Computed values

[DFT-r2SCAN] MgTa2O6 (P42/mnm): volume = 11.4 Å³/atom; vs measured: volume 11.38 Å³/atom (diffraction)
[DFT-r2SCAN] SrAlF5 (No. 11): formation energy = -4.01 eV/atom